Calculated properties

formula; symmetry; functional; volume [Å3/atom]; measured
BaZnSiO4; P63; r2SCANh; 14.8; -
FeCoP; P4/nmm, tetragonal; r2SCAN meta-GGA; 11.2; -
NaLaFeNbO6; P2_1, monoclinic; r2SCAN+U; 12.2; -
TlFeF4; P4/mmm; r2SCAN+U; 16.1; -
CsAuAs2; R-3, rhombohedral; r2SCAN meta-GGA; 35.1; -
TlFe(SO4)2; C2/m; r2SCAN meta-GGA; 14.5; -
GeS2; P42/nmc; rev-vdW-DF2; 22.3; GeS2 (I-42d): volume = 22.88 Å³/atom (diffraction)
ScMgB; P-3m1, trigonal; r2SCAN meta-GGA; 16.7; -
ScMg3; Fm-3m, cubic; r2SCAN meta-GGA; 22.4; -
HP2O2F3; P-1; r2SCAN+D4; 14.6; -
ZrAuAl; F-43m, cubic; r2SCAN meta-GGA; 20.8; -
NaMn3Fe2S6; C2, monoclinic; r2SCAN meta-GGA; 21.3; -
RbBaPaZrO6; P4/nmm, tetragonal; r2SCAN meta-GGA; 15.9; -
Ni2MnS2; P-3m1; r2SCAN meta-GGA; 13.9; -
Li3BiCuO5; P-1; r2SCAN meta-GGA; 10.1; -
BaMnCoP2; P4/nmm, tetragonal; r2SCAN meta-GGA; 19.5; -
CaMoO3; R-3c, rhombohedral; r2SCAN meta-GGA; 11.9; CaMoO3 (Pnma): volume = 11.84 Å³/atom (diffraction)
MgH2F4; Fdd2, orthorhombic; r2SCAN+rVV10; 8.7; -
Na7CuF9; R3m; r2SCAN meta-GGA; 12.4; -
TaNb3O5; I-4m2; r2SCAN meta-GGA; 12.3; -
ScOCl; Pmmn, orthorhombic; HSE06+D3; 17.9; -
C5H2NCl5; P1; r2SCAN+D4; 18.2; -
Cs2CeF6; P-3m1, trigonal; DFT (PBE); 22.4; -
Mn2Pt5O12; P-1; r2SCAN+U+rVV10; 12.3; -
Zr3O4S2; I4/mmm, tetragonal; DFT (PBE); 13.0; -
Cs2LiLuF6; Fm-3m, cubic; r2SCAN+rVV10; 16.4; -
(BrCl)(ICl); Aem2; r2SCAN+D4; 31.9; -
Cs3AgPb4; Pmmn, orthorhombic; r2SCAN meta-GGA; 46.1; -
Na5Co2OsO8; C2/m; r2SCAN meta-GGA; 10.3; -
Li3SrReN3; R-3; r2SCAN meta-GGA; 12.1; -
CsGaSi3As4; Cm, monoclinic; r2SCAN meta-GGA; 28.4; -
CrV4O6; C2/m; r2SCAN+U; 10.3; -